DFT results

At the DFT-PBEsol level, K3NaO2 (space group P-3m1) shows a computed electronic band gap of 0.4 eV. According to SOGGA, Cu4TlIn3Te8 (space group #5) has a computed electronic band gap of 0.0 eV. According to r2SCAN+rVV10, a (1 0 0) slab of BeZn3S4 (space group #121) (13.1 Å film) has a computed electronic band gap of 1.7 eV. At the HISS+SOC level, the (100) surface of Sr2Ca2SbBiO (space group I4mm) (11.9 Å film) shows a computed electronic band gap of 0.0 eV. At the DFT-HSE06 level, a (10-11) slab of Y4SeS2 (space group #166) (10.0 Å film) shows a computed electronic band gap of 0.0 eV. At the DFT-HSE06 level, a two-dimensional structure of Ge6SnSe8 (space group #148) (2 layers) shows a computed electronic band gap of 1.2 eV. According to HISS, a (110) film of ThSb (about 11 Å thick, with La for the outermost Th) has a computed electronic band gap of 0.0 eV. According to r2SCAN+rVV10, the (110) surface of MgSiO3 post-perovskite (space group Cmcm) (10.3 Å film) has a computed electronic band gap of 4.1 eV. Experiment gives bulk MgSiO3 (enstatite, Pbca) a band gap of 8.8 eV (300 K, normal-incidence specular reflectance). At the r2SCAN+D3(BJ)-ATM level, SnS2 (space group #137) shows a computed electronic band gap of 1.4 eV. As measured, SnS2 (2H) has a band gap of 2.18 eV. At the DFT-HSE06 level, a (001) surface slab of LiInF3 (about 13 Å thick (on the ordered crystal's own axes), with Ga for the outermost In) shows a computed electronic band gap of 0.0 eV. At the DFT-HSE06 level, LaSi (space group #11) shows a computed electronic band gap of 0.0 eV. Experimentally, LaSi (Pnma) has a band gap of 0 eV (a metal, no gap). At the DFT-r2SCAN level, ordered Sr0.75Ca0.25O3 (space group #5) shows a computed electronic band gap of 2.9 eV. According to DFT-HSE06, a (10-10) slab of TaIrAl (space group #189) (19.3 Å film) has a computed electronic band gap of 0.0 eV. At the GW (G0W0@r2SCAN) level, YAlCO (space group P63mc) shows a computed electronic band gap of 2.3 eV. According to DFT-PBEsol, Ti3NbRu4 (space group #123) has a computed electronic band gap of 0.0 eV. At the DFT-HSE06 level, K2NaRhF6 (space group #225) shows a computed electronic band gap of 4.6 eV. At the DFT-HSE06 level, CaMgLa4Zn6 (space group #139) shows a computed electronic band gap of 0.0 eV. According to DFT-HSE06, a (0 0 1) slab of Li2AuSn2 (space group #141) (9.8 Å film) has a computed electronic band gap of 0.0 eV. At the HSE12s level, NbW2Pt2Si6 (space group #8) shows a computed electronic band gap of 0.0 eV. At the HISS level, the (10-10) surface of MnPdS2 (space group R-3m) (3.6 Å film) shows a computed electronic band gap of 0.0 eV. At the DFT-HSE06 level, Ta4W2Mo3 (space group #164) shows a computed electronic band gap of 0.0 eV. At the DFT-HSE06 level, a two-dimensional structure of SnMoSe4 (space group #8) (4 layers) shows a computed electronic band gap of 0.0 eV. At the HSE12 level, the (001) surface of Co4AgSe8 (space group F-43m) (10.0 Å film) shows a computed electronic band gap of 0.0 eV. At the DFT-r2SCAN level, a (0 0 1) slab of GdPd2Si (space group #62) (8.3 Å film) shows a computed electronic band gap of 0.0 eV. At the DFT-r2SCAN level, the (010) surface of BaSr2RhO5 (space group Immm) (11.9 Å film) shows a computed electronic band gap of 0.0 eV. At the GFN1-xTB (tight binding) level, Mo3TeSSe4 (space group #8) (remark: doubtful: it relaxed to a cell whose proportions differ from the given one's by over 8%) shows a computed electronic band gap of 1.0 eV. At the N12-SX level, a (11-20) surface slab of KZnP (about 8 Å thick, with Na for the outermost K) shows a computed electronic band gap of 2.4 eV. According to DFT-PBEsol, a (1 1 0) slab of Cu2SnS2Se (space group #36) (11.6 Å film) (remark: doubtful: the gap is so narrow that the bands may be crossed or inverted) has a computed electronic band gap of 0.1 eV. According to HISS, the (010) surface of Cu2HfS3 (space group P21/m) (5.5 Å film) has a computed electronic band gap of 1.4 eV. At the DFT-HSE06 level, a (1 1 0) slab of ordered Ta0.1Nb0.9 (space group #123) (9.2 Å film) shows a computed electronic band gap of 0.0 eV. At the DFT-HSE06 level, the (10-10) surface of Sc3Pt2Ag3 (space group P-62m) (12.5 Å film) shows a computed electronic band gap of 0.0 eV. According to r2SCAN+SOC, Au4Cu5Zn (space group C2/m) has a computed electronic band gap of 0.0 eV.